formula & symmetry & system & expt. & theory & remark & result \\
\hline
GeSc$_{4}$Te$_{7}$ & P-3m1, trigonal & - & - & PBE0 & - & computed bandgap energy 1.9 eV \\
Sc$_{2}$ZnSiO$_{6}$ & P2$_{1}$/c, monoclinic & [100], [010] shear strain component = +2.25% & - & HSEsol & - & computed smallest valence-to-conduction band gap at the same k-point 6.263 eV \\
ordered Si$_{0.5}$Ge$_{0.5}$ & R-3m, rhombohedral & ε$_{biax}$ = +1% in the (0001) plane & - & GFN1-xTB (tight binding) & - & volume per atom 23 Å³/atom \\
CaZn$_{2}$P$_{2}$ & P-3m1, trigonal & - & a = 4.038, c = 6.836 Å (trigonal P-3m1 Zintl phase, powder X-ray diffraction refinement) & PBEsol & - & lattice parameter along the a axis 3.988 Å; cell length c 6.734 Å; crystal density 4.168 g/cc; average nearest-neighbor distance 2.507 Å \\
WTiO$_{4}$ & Cmmm, orthorhombic & ε$_{biax}$ = -1.5% in the (001) plane & - & revPBE & - & computed bandgap energy 0.0 eV \\
InCl & Cmcm & - & melting point = 225 °C (red form) & r2SCAN & - & melting point 371.7 K \\
GeF$_{2}$ (germanium difluoride) & Pnma, orthorhombic & - & GeF2 (P212121): volume = 16.73 Å³/atom (diffraction) & PBE & doubtful & volume per atom 18 Å³/atom \\
Li6CuGa & P-6m2 & - & - & optB88-vdW & - & volume per atom 16 Å³/atom \\